Compound  Symmetry  Case  Functional  Remark  Maximum zone-center phonon frequency (no LO-TO splitting) [cm^-1]  measured
Rh6ZnGaSn4  P6/mmm  -  HSE06 hybrid DFT  without LO-TO splitting  301  -
Ag3Cu2In intermetallic  P-6m2  -  PET-OMat-S (machine-learned potential)  without LO-TO splitting  193  -
ordered TlOCl0.5I0.5  Pmm2  +1.2% biaxial strain parallel to (001)  r²SCAN+D3(BJ)  without LO-TO splitting  527  -
LuZr3 intermetallic  P4/mmm  -  r2SCAN meta-GGA  without LO-TO splitting  171  -
Ba3Au2Zn2As4  P-3m1  -  r2SCAN meta-GGA  doubtful: differences from other cells or methods may come from unequal k-meshes, smearings or other settings; without LO-TO splitting  200  -
titanium tin nitride (Ti2SnN)  R3m  -  PET-OMat-S (machine-learned potential)  without LO-TO splitting  529  -
Rh2ZnAl intermetallic  Fm-3m  uniaxial strain ε = +2% along [001]  SOGGA11  without LO-TO splitting  269  -
titanium tungsten ruthenium carbide (TiWRuC)  P-6m2  -  SevenNet-l3i5 (machine-learned potential)  without LO-TO splitting  564  -
RuPt intermetallic  P4/mmm  +4.5% shear deformation between [100] and [001]  PET-OMAD-S (machine-learned potential)  without LO-TO splitting  220  -
Sn2Ge2STe3  R3m  -  SevenNet-0 (machine-learned potential)  without LO-TO splitting  196  -
CaSc2Rh3 intermetallic  P4/mmm  keeping the CaSc2Pt3 lattice  HSE06 hybrid DFT  without LO-TO splitting  261  -
NaCl-type SrO  -  uniaxial strain ε = -0.8% along [111]  r2SCAN meta-GGA  without LO-TO splitting  217  unstrained SrO (Fm-3m): highest zone-centre phonon 224.2 cm⁻¹ (TO mode)